First-principles data

demicheleite-(I) (BiSI) in Pnma, (010) surface plane, 6.2 Å thick film / HSE06@PBE / calculated Eg: 2.16 eV [expt.: bulk BiSI (Pnma): band gap = 1.5 eV (powder, room-temperature diffuse reflectance)]
w-BN, (11-20) surface plane, 3.8 Å thick film / DFT-PBEsol / calculated Eg: 2.12 eV [expt.: bulk BN (h-BN, P63/mmc): band gap = 5.9 eV (approximate)]
fcc Cu, (110) surface plane, 8.7 Å thick film / DFT-PBE / calculated Eg: 0.00 eV [expt.: bulk Cu (Fm-3m): band gap = 0 eV (a metal, no gap)]
Co1 Ir1 Ni1 Ru1 Si8 in P2/m / DFT (r2SCAN) / calculated Eg: 0.00 eV